Computed values

Fe2Ni (space group No. 139), starting from orthorhombic Fmmm by r²SCAN -> cell volume per atom 11.4 Å³ per atom
monoclinic CoGe (space group C2/m), +4.5% biaxial strain in the (001) plane by PBE -> cell volume per atom 14.3 Å³ per atom
La3Ti2AlO9 (space group No. 123) by PBEsol -> cell volume per atom 11.5 Å³ per atom
rock salt lithium bromide (space group No. 225) by PBE -> cell volume per atom 21.2 Å³ per atom [experiment: volume 20.81 Å³/atom (diffraction)]
Cs2ZrWCl6 (space group No. 164) by optB88-vdW -> cell volume per atom 27.2 Å³ per atom
GeTiO4 (space group Pmn21) by rigid-ion Morse (force field) -> cell volume per atom 9.9 Å³ per atom
Ru2NiAl (space group No. 225) by SevenNet-l3i5 (machine-learned potential) -> cell volume per atom 13.0 Å³ per atom
WReS6 (space group No. 123) by PET-MAD-S 1.6 (machine-learned potential) -> cell volume per atom 25.0 Å³ per atom
theta-alumina by PBE -> cell volume per atom 9.7 Å³ per atom [experiment: volume 9.37 Å³/atom (diffraction)]
LaLuY2O6 (space group No. 156), (0001) biaxial strain, ε = -0.75% by PBE -> cell volume per atom 14.0 Å³ per atom
Co2GeS2Se (space group No. 4), (010) biaxial strain, ε = +1.2% by PET-OMat-S (machine-learned potential) -> cell volume per atom 14.9 Å³ per atom
Na2CaSnO4 (space group No. 12) by LDA -> cell volume per atom 12.2 Å³ per atom
bismuth sulfide (Bi2S3) (space group No. 166), -1% strain applied along the [11-20] axis by PBEsol+D3(BJ) -> cell volume per atom 24.2 Å³ per atom [experiment: unstrained Bi2S3 (Pnma): volume 25.11 Å³/atom (diffraction)]
In3Ga2Sb5 (space group Cm) by r²SCAN -> cell volume per atom 32.6 Å³ per atom
Ta6AgAl (space group No. 200), (001) biaxial strain, ε = +1.5% by EAM (force field) -> cell volume per atom 19.0 Å³ per atom
zinc blende beryllium sulfide (space group No. 216), -0.75% strain applied along the [001] axis by MACE-MPA-0 (machine-learned potential) -> cell volume per atom 14.3 Å³ per atom